DFT results

Task: estimate the DFT (r2SCAN) result for a (001)-oriented slab of MnSi₂ (~15 Å thick).
Answer: mean density of states in a window of roughly ±0.2 eV centred on EF 0.347 states/eV per atom, spin polarization around the Fermi energy -32.29 % and largest on-site spin moment 2.409 μ_B

Task: estimate the HSE06@PBE result for orthorhombic Sb₄S₃Se₃ [Pmc2₁].
Answer: calculated electronic band gap 1.44 eV
In the lab, Sb4S3Se3 (alloy, Pnma) shows a band gap of 1.33 eV (nanostructure, optical absorption).

Q: What does mBEEF give for a neutral vacancy on the Zr sublattice (site 2 of 2) in orthorhombic Zr₂Ti₃NbN₆ [Pmm2] (48-atom cell, chemical potentials of the pure elements) (remark: doubtful: it includes the strain energy of another functional's geometry)?
A: The formation energy is 2.77 eV.

Q: What does DFT (PBEsol) give for rhombohedral BaSr₂Lu₄O₉ [R32]?
A: The cell volume per atom is 15.4 Å3/atom.

Q: What does HSE06+D3(BJ) give for a neutral vacancy on the S sublattice in orthorhombic BSF [Amm2] (cell size N_atoms = 24)?
A: The calculated maximum gap around the Fermi energy is 3.796 eV and the calculated electronic gap between occupied and empty levels is 3.796 eV.

Task: estimate the DFT (LDA) result for monoclinic NaLiPb₂S₃ [Cm].
Answer: cell volume per atom 24.5 Å3/atom

Q: What does rev-vdW-DF2 give for the (100) surface of orthorhombic Sr₂Ag [Pnma] (t_film = 8.8 Å)?
A: The calculated electronic band gap is 0.00 eV.

Q: What does DFT (r2SCAN) give for a neutral vacancy on the Al sublattice (site 2 of 4) in orthorhombic TiCoAl₄ [Amm2] (cell size N_atoms = 36)?
A: The mean density of states in a window of roughly ±0.4 eV centred on EF is 0.555 states/eV per atom.